Computed values

BLYP predicts that La5CSe4 (I4) has a D(E) averaged from about 0.2 eV below to about 0.2 eV above E<sub>F</sub> of 0.587 states/eV per atom. MACE-MPA-0 (machine-learned potential) predicts that Al<sub>5</sub>Co<sub>2</sub>NiPt<sub>2</sub> (Amm2) (+2.4% uniaxial strain along [010], other dimensions held) has a strain energy of 6.284 meV/atom and a uniaxial stress (+ tensile, − compressive) of 6.218 GPa. LDA gives AuFeGa<sub>2</sub>Rh<sub>4</sub> (P4/mmm) (-1.5% biaxial strain in the (001) plane) a D(E) averaged from about 0.2 eV below to about 0.2 eV above E<sub>F</sub> of 0.732 states/eV per atom, a near-E<sub>F</sub> spin polarization of 14.54 %, a maximum site-projected spin moment of 2.886 μ_B, an E<sub>MCA</sub> (positive: easy axis, negative: easy plane) of 0.120 meV/atom, a MAE per unit volume (positive for easy-axis anisotropy) of 1.435 MJ/m³ and an orbital magnetic moment of the most magnetic element of 0.075 μ_B. r2SCAN gives Au2In2C3 (R3m) (remark: doubtful: the average over energy may be far from the value at the Fermi level itself, and can even change the other way) a D(E) averaged from about 0.2 eV below to about 0.2 eV above E<sub>F</sub> of 0.332 states/eV per atom. PBEsol predicts that spinel cadmium indate (Fd-3m) (at 8 GPa) has a volume of 13 Å³/atom. When CdIn2O4 (Fd-3m) at ambient pressure is measured, the volume is 13.75 Å³/atom (diffraction). AM05 gives ideal β-cristobalite silicon dioxide a volume of 17 Å³/atom. When SiO2 (Fd-3m) is measured, the volume is 15.04 Å³/atom (diffraction). rev-vdW-DF2 gives Nb<sub>2</sub>S<sub>4</sub>Se<sub>2</sub>W (P3m1) a volume of 20 Å³/atom. HLE17 predicts that MgO<sub>4</sub>Sr (C2) has a directionally averaged hole effective mass (harmonic mean) of 2.194 m0. LDA gives cesium hexafluorogermanate (Fm-3m) a calculated minimum vertical band gap of 6.406 eV. r2SCAN gives In4AlN2Sb3 (Imm2) a calculated energy band gap of 0.0 eV. rev-vdW-DF2 gives Sr3Bi2Te6 (R-3m) an electron band mass of 0.19 m0. PBEsol gives InNbRu<sub>2</sub> (Fm-3m) a density ρ of 10.86 g/cm³, a mean distance to the closest neighbouring atom of 2.730 Å, a cell length a of 6.305 Å and an average In-site bond length (8 nearest neighbors) of 2.730 Å. rSCAN gives C<sub>2</sub>TaTi<sub>2</sub> (P6<sub>3</sub>/mmc) a D(E) averaged from about 0.2 eV below to about 0.2 eV above E<sub>F</sub> of 0.612 states/eV per atom. r2SCAN gives Tl-2212 (Ba<sub>2</sub>CaCu<sub>2</sub>O<sub>8</sub>Tl<sub>2</sub>) (at 12 GPa) a volume of 13 Å³/atom. When Ba2CaCu2O8Tl2 (I4/mmm) at ambient pressure is measured, the volume is 14.52 Å³/atom (diffraction). MACE-MPA-0 (machine-learned potential) gives BaCrO<sub>8</sub>S<sub>2</sub> (R-3) a wavenumber of the lowest-lying optical phonon at the Brillouin zone centre (negative if imaginary) of -102.5 cm⁻¹. r2SCAN gives P<sub>2</sub>RaZn<sub>2</sub> (P-3m1) a calculated minimum vertical band gap of 1.039 eV.